DFT results

Formula & Symmetry & Case & experimental value & Theory & Remark & Result \\
\hline
CaCuF$_{6}$ & R-3, No. 148 & - & - & PBEsol & - & highest spin moment of any atom 0.519 μ_B \\
nickel stannate & R-3, No. 148 & uniaxial strain ε = -0.75% along [11-20] & - & HSE06 & - & highest spin moment of any atom 1.755 μ_B; energy relative to the unstrained structure 0.455 meV/atom; applied uniaxial stress (σ > 0 for tension) -1.742 GPa \\
BaMnSO & P2$_{1}$/m, No. 11 & same cell size and shape as BaCoSO & - & r²SCAN+rVV10 & - & highest spin moment of any atom 3.873 μ_B \\
CaMnF$_{6}$ & R-3, No. 148 & (0001) in-plane biaxial strain of +0.5% & - & r²SCAN+rVV10 & doubtful: it relaxed to a cell whose proportions differ from the given one's by over 8% & highest spin moment of any atom 2.568 μ_B; energy relative to the unstrained structure 0.095 meV/atom; average in-plane stress (tensile positive) 0.295 GPa \\
BaCoSO & P2$_{1}$/m, No. 11 & - & BaCoSO (orthorhombic, BaZnSO type, Cmcm): ordered moment = 3.017 μB (single crystal, for Co, 100 K, neutron Laue diffraction refinement) & HSE06 & - & highest spin moment of any atom 2.471 μ_B \\
LiRuF6 & P312 & - & - & r2SCAN & - & highest spin moment of any atom 1.832 μ_B \\
Mn$_{2}$OSe & I-42d, No. 122 & same cell size and shape as Cd$_{2}$OSe & - & HSE06 & - & highest spin moment of any atom 4.430 μ_B \\
OsInO4 & P21/c & - & - & HSE06 & - & highest spin moment of any atom 0.565 μ_B \\
BaVF$_{6}$ & R-3m, No. 166 & - & - & r²SCAN-L & - & highest spin moment of any atom 0.937 μ_B \\
Rb$_{2}$VCl$_{3}$F & Immm, No. 71 & - & - & PBE0-1/3 & not the ground state & highest spin moment of any atom 2.695 μ_B \\
wurtzite-stannite MnCu$_{2}$SiS$_{4}$ & - & - & ordered moment = 4.1 μB (for Mn, give or take 0.1, at 2 K, by neutron diffraction, on a powder) & HSE06 & - & highest spin moment of any atom 4.469 μ_B \\
cesium hexafluoroosmate(V) & R-3, No. 148 & uniaxial strain ε = -3% along [1-100] & - & HSE06 & - & highest spin moment of any atom 1.727 μ_B; energy relative to the unstrained structure 1.010 meV/atom; applied uniaxial stress (σ > 0 for tension) -0.573 GPa \\